r²SCAN+rVV10 gives orthorhombic Fe4PtPdNi2 (Cmmm, no. 65) (at 2.5 GPa) a density of states within about 0.2 eV of the Fermi energy of 0.607 states/eV per atom, a spin polarisation of the electronic states near the Fermi level of -54.03 %, a max. atomic spin moment ms of 3.092 Bohr magnetons and an element-resolved orbital moment for the most magnetic element of 0.051 Bohr magnetons.
r²SCAN predicts that tetragonal CaPtPdGe2 (I-4m2, no. 119) has a density of states within about 0.2 eV of the Fermi energy of 0.482 states/eV per atom, a Voigt–Reuss–Hill shear modulus of 26.02 GPa, a Young's modulus (Voigt–Reuss–Hill average) of 71.89 GPa, an elastic tensor component C11 of 156.7 GPa, an elastic tensor component C12 of 51.96 GPa and an elastic tensor component C13 of 84.94 GPa.
r²SCAN+rVV10 predicts that trigonal Co2AuCuSn4 (P-3m1, no. 164) has a density of states within about 0.2 eV of the Fermi energy of 0.554 states/eV per atom.
r²SCAN gives orthorhombic MgCoSn2 (Cmcm, no. 63) (on the lattice of MgIrSn2) a density of states within about 0.2 eV of the Fermi energy of 0.393 states/eV per atom.
r²SCAN-L predicts that monoclinic Ga3AlN2As2 (Pm, no. 6) has a density of states within about 0.2 eV of the Fermi energy of 0.025 states/eV per atom.
LDA predicts that tetragonal Sc2CoPb (P4/mmm, no. 123) (remark: doubtful) has a density of states within about 0.2 eV of the Fermi energy of 0.763 states/eV per atom and a max. atomic spin moment ms of 0.000 Bohr magnetons.
LDA (VWN) predicts that hexagonal La3Co2NiSn3 (P-62m, no. 189) has a density of states within about 0.2 eV of the Fermi energy of 0.720 states/eV per atom.
PBEsol gives tetragonal Zn4GeTeSe4 (I4/m, no. 87) a density of states within about 0.2 eV of the Fermi energy of 0.162 states/eV per atom.
r²SCAN+D3(BJ) gives trigonal NbPt2SSe5 (P3m1, no. 156) a density of states within about 0.2 eV of the Fermi energy of 0.324 states/eV per atom.
r²SCAN+rVV10 predicts that rhombohedral MnNi2Al4 (R-3m, no. 166) has a density of states within about 0.2 eV of the Fermi energy of 0.391 states/eV per atom, a spin polarisation of the electronic states near the Fermi level of -13.94 % and a max. atomic spin moment ms of 3.273 Bohr magnetons.
PBEsol predicts that hexagonal HfBi (P63/mmc, no. 194) has a density of states within about 0.2 eV of the Fermi energy of 0.454 states/eV per atom.
r²SCAN predicts that hexagonal WC (+0.75% biaxial strain in the (11-20) plane) has a density of states within about 0.2 eV of the Fermi energy of 0.128 states/eV per atom, a strain energy per atom of 3.282 meV/atom and a ⟨σ∥⟩ (tension positive) of 6.763 GPa.
r²SCAN predicts that tetragonal Co3Ni2 (P4/mmm, no. 123) (+1.5% biaxial strain in the (110) plane) has a density of states within about 0.2 eV of the Fermi energy of 0.772 states/eV per atom, a spin polarisation of the electronic states near the Fermi level of -63.68 % and a max. atomic spin moment ms of 1.934 Bohr magnetons.
HSEsol predicts that tetragonal UIr2Ge2 (I4/mmm, no. 139) (+3% biaxial strain in the (001) plane) (remark: not the ground state) has a density of states within about 0.2 eV of the Fermi energy of 0.359 states/eV per atom, a spin polarisation of the electronic states near the Fermi level of 14.36 % and a max. atomic spin moment ms of 2.160 Bohr magnetons.
LAK predicts that CoNi3Al4 (Pmmm) (-1% biaxial strain in the (100) plane) has a density of states within about 0.2 eV of the Fermi energy of 0.505 states/eV per atom.
AM05 predicts that rhombohedral Ta2W3Mo2 (R-3m, no. 166) has a density of states within about 0.2 eV of the Fermi energy of 0.414 states/eV per atom.
r²SCAN gives CrAuPd6 (P4/mmm) (remark: not the ground state) a density of states within about 0.2 eV of the Fermi energy of 1.306 states/eV per atom, a spin polarisation of the electronic states near the Fermi level of 30.76 % and a max. atomic spin moment ms of 3.277 Bohr magnetons.
mBEEF gives AuCuPS4 (I-4) a density of states within about 0.2 eV of the Fermi energy of 0.546 states/eV per atom.
PBEsol gives Ba2DyBiO6 (Fm-3m) (at 4 GPa) a density of states within about 0.2 eV of the Fermi energy of 0.350 states/eV per atom, a spin polarisation of the electronic states near the Fermi level of -97.08 % and a max. atomic spin moment ms of 4.898 Bohr magnetons.
WC predicts that cubic VRh3 (Pm-3m, no. 221) (+2.4% biaxial strain in the (111) plane) has a density of states within about 0.2 eV of the Fermi energy of 0.647 states/eV per atom and a mean magnitude of the group velocity on the Fermi surface of 4.567 10⁵ m/s.
TM predicts that orthorhombic FeB (Pnma, no. 62) has a density of states within about 0.2 eV of the Fermi energy of 0.717 states/eV per atom, a spin polarisation of the electronic states near the Fermi level of -65.13 % and a max. atomic spin moment ms of 1.247 Bohr magnetons. Experimentally, it has an ordered moment of 1.1 μB (for Fe, 4 K, magnetisation).
PBEsol gives MoP2 (Cmc21) (+1.5% uniaxial strain along [100]) a density of states within about 0.2 eV of the Fermi energy of 0.176 states/eV per atom, a strain energy per atom of 2.709 meV/atom and a stress along the uniaxial loading direction (positive for tension) of 4.014 GPa.
PBEsol gives tetragonal MoMnIr2 (P4/mmm, no. 123) a density of states within about 0.2 eV of the Fermi energy of 0.575 states/eV per atom, a mean magnitude of the group velocity on the Fermi surface of 5.144 10⁵ m/s, a spin polarisation of the electronic states near the Fermi level of -13.08 %, a Voigt–Reuss–Hill shear modulus of 198.8 GPa, a Young's modulus (Voigt–Reuss–Hill average) of 492.9 GPa and an elastic tensor component C11 of 488.1 GPa.
HISS gives D019 WIr3 (remark: doubtful) a density of states within about 0.2 eV of the Fermi energy of 0.340 states/eV per atom.